Computed values

DFT (LDA) predicts that GeSi2O6 in C222, No. 21 has a calculated band gap of 4.54 eV. AM05 gives Hf2TiSiO8 in Cmm2 (-2% biaxial strain in the (100) plane) a calculated band gap of 2.02 eV. DFT-HSE06 gives a 2D sheet of CrPSe4 (biaxial strain ε∥ = +1.5%) a calculated band gap of 1.20 eV. rev-vdW-DF2 predicts that PbSe in Cmcm, No. 63 (+1.2% axial strain in the [100] direction) has a lattice constant a of 4.333 Å, a lattice constant b of 12.00 Å, a lattice constant c of 4.439 Å, a density of 8.236 g/cm³, a mean distance to the nearest neighbour of 2.841 Å and a shortest distance from Pb to its first shell of neighbours of 2.841 Å. When unstrained PbSe (Fm-3m) is measured, the density is 8.1 g/cm³ (300 K). DFT (LDA) predicts that ZrMoO5 in I4mm, No. 107 (at a pressure of 12 GPa) (remark: doubtful) has a hole mass (harmonic mean over directions) of 1.631 m_e. GLLB-SC gives SrMgOS in R3m, No. 160 (at a pressure of 4 GPa) a calculated band gap of 4.89 eV. DFT (LDA) gives GaAs in P63/mmc a volume of 18.8 Å³/atom. In experiments on GaAs (F-43m), the volume is 22.59 Å³/atom (diffraction). HSE06@PBE gives SD-Li2PNO2 (+3% (010) biaxial strain) a calculated band gap of 7.07 eV. DFT-r2SCAN gives Ta3FeS6 in P6322, No. 182 (uniaxial ε_[0001] = -1.5%, ε⊥ = 0) a calculated band gap of 0.00 eV. In the lab, unstrained Ta3FeS6 (P6322) shows a band gap of 0 eV (metallic, no gap). DFT-PBE gives cubic PbZrO3 an energy relative to the Pnma structure of 40.36 meV/atom. GLLB-SC predicts that NaLiSe in F-43m, No. 216 (-2.25% biaxial strain parallel to (001), zero out-of-plane strain) has a hole mass (harmonic mean over directions) of 0.880 m_e. DFT-PBEsol gives InSbSe2 in I4/mcm (remark: doubtful) a density of states within about 0.2 eV of the Fermi level of 0.184 states/eV per atom. DFT-PBEsol predicts that LiAs in P4/mmm, No. 123 has a bulk modulus of 58 GPa. DFT-PBEsol gives Cd3ZnS3Se in Imm2, No. 44 a mean electron mass of 0.11 m_e. MACE-MPA-0 (machine-learned potential) gives SnGeSi4 in P-1, No. 2 (-0.5% axial strain in the [010] direction) a volume of 23.0 Å³/atom. DFT-PBE gives MnCo4B2Si in I4/mcm, No. 140 a lattice constant a of 5.570 Å and a lattice constant c of 10.01 Å. mBJ gives Pb2SnTiO6 in P4/mmm, No. 123 (remark: doubtful) a mean electron mass of 0.95 m_e. GW (G0W0@PBE) gives MoSTe in R3m, No. 160 a calculated smallest direct gap of 1.595 eV. DFT-PBE gives ScGeSbTe4 in I-4m2, No. 119 (+1.5% (001) biaxial strain) a mean in-plane stress, positive in tension of 1.805 GPa. PET-MAD-S 1.6 (machine-learned potential) predicts that Zn2Sn2P3As in C2, No. 5 (remark: without LO-TO splitting) has a top optical phonon of 332 cm-1. PET-OMat-S (machine-learned potential) gives alpha-GeTe in R3m, No. 160 (+1% (0001) biaxial strain) a volume of 28.6 Å³/atom. Measurements on unstrained GeTe (Fm-3m) find a volume of 26.81 Å³/atom (diffraction). DFT-PBEsol gives VMoO5 in P4/n (remark: doubtful: the cells may differ in a second way, such as a distortion that only some of them made, so their differences needn't come from the stated change) a density of states within about 0.4 eV of the Fermi level of 0.248 states/eV per atom, a spin polarisation near the Fermi level of 23.09 % and a largest spin moment on one atom of 0.543 μB. Measurements on it find an ordered moment of 0.41 μB (for V, 2 K, neutron powder diffraction). DFT-r2SCAN predicts that RuB2 in Pmmn, No. 59 (+1.6% (001) biaxial strain) has a density of states within about 0.2 eV of the Fermi level of 0.192 states/eV per atom, an energy relative to the unstrained cell of 8.702 meV/atom and a mean in-plane stress, positive in tension of 9.487 GPa. DFT-PBEsol predicts that In2B2PSb3 in P3m1, No. 156 has a density of states within about 0.2 eV of the Fermi level of 0.193 states/eV per atom. DFT-PBEsol gives SnSi4C5 in R3m, No. 160 (+3.6% biaxial strain parallel to (11-20), zero out-of-plane strain) a hole mass (harmonic mean over directions) of 0.565 m_e, an energy relative to the unstrained cell of 43.92 meV/atom and a mean in-plane stress, positive in tension of 15.99 GPa. DFT-PBEsol predicts that CaF2 in Fm-3m, No. 225 (-0.5% (001) biaxial strain) has a mean electron mass of 0.54 m_e. DFT-PBE gives AuCuSn2 in P-3m1, No. 164 (-1.6% (0001) biaxial strain) a lattice constant a of 4.241 Å, a lattice constant c of 5.400 Å, a density of 9.831 g/cm³, a mean distance to the nearest neighbour of 2.719 Å, a shortest distance from Cu to its first shell of neighbours of 2.700 Å and a longest distance from Cu to its first shell of neighbours of 2.737 Å. Experimentally, unstrained AuCuSn2 (P-3m1) has a = 4.26, c = 5.269 Å (single crystal, X-ray diffraction). PET-OMat-S (machine-learned potential) predicts that Cs2S in Fm-3m, No. 225 has a bulk modulus of 13 GPa. When Cs2S (Pnma) is measured, the bulk modulus is 6.7 GPa. DFT-PBEsol gives Ba2SnPbO6 in P4/mmm (at 5 GPa) a change in volume of -3.520 %. PBE0@PBE gives MgCdS2 in P3m1 a calculated smallest direct gap of 3.571 eV. PBE+D3 predicts that Li2GaAlO4 in C2/m (-1% biaxial strain in the (001) plane) has a hole mass (harmonic mean over directions) of 1.117 m_e, an energy relative to the unstrained cell of 1.562 meV/atom and a mean in-plane stress, positive in tension of -2.910 GPa. DFT-PBE gives NbTiO4 in Pmn21, No. 31 a volume of 11.3 Å³/atom.